DFT results

Formula & Symmetry & Case & Theory & Result & experimental value \\
\hline
ordered In$_{0.5}$Al$_{0.5}$Te & Cc, #9 & - & DFT-HSE06 & calculated smallest direct gap 0.519 eV & - \\
In2Ga2P3As & R3m & on the lattice of In2Ga2P3Sb & HSE12s & calculated smallest direct gap 1.009 eV & - \\
wolframite-type MgWO$_{4}$ & P2/c, #13 & -1% biaxial strain in the (001) plane & r²SCANh & calculated smallest direct gap 4.827 eV & unstrained MgWO4 (wolframite, monoclinic, P2/c): band gap = 4.06 eV \\
MgZnO2 & Pmmn & +1.5% biaxial strain in the (100) plane & WC & calculated smallest direct gap 2.679 eV & MgZnO2 (alloy, P63mc): band gap = 4.5 eV (film) \\
In3 N7 Sc3 Y1 & R3m, #160 & - & DFT-PBEsol & calculated smallest direct gap 1.867 eV & - \\
Au2 Cs2 Hf1 S1 Se3 & P1, #1 & - & DFT-PBEsol & calculated smallest direct gap 1.268 eV & - \\
ordered Rb$_{0.5}$K$_{0.5}$LiSe & P4mm, #99 & -3% biaxial strain in the (110) plane & DFT-r2SCAN & calculated smallest direct gap 3.245 eV & - \\
Zn2SeTe & I-42d & - & DFT-HSE06 & calculated smallest direct gap 2.212 eV; m$_{h}$* (harmonic average over directions) 0.328 mₑ & ZnSe0.5Te0.5 (alloy, F-43m): band gap = 2.12 eV \\
Ag2 Cd1 S4 Zr1 & I$\bar{4}$2m, #121 & -0.5% biaxial strain in the (100) plane & DFT (LDA) & calculated smallest direct gap 1.365 eV & - \\
HP3-SiS$_{2}$ & - & -0.8% biaxial strain in the (100) plane & sX-LDA & calculated smallest direct gap 3.800 eV & - \\
ferroelectric LiNbO3 & R3c & +2% biaxial strain in the (0001) plane, other dimensions held & BLYP & calculated smallest direct gap 3.282 eV & unstrained LiNbO3 (R3c): smallest direct gap = 4.0 eV (single crystal, 298 K, direct transition) \\
Hf2 N2 S1 & I4/mmm, #139 & - & DFT-r2SCAN & calculated smallest direct gap 1.941 eV & - \\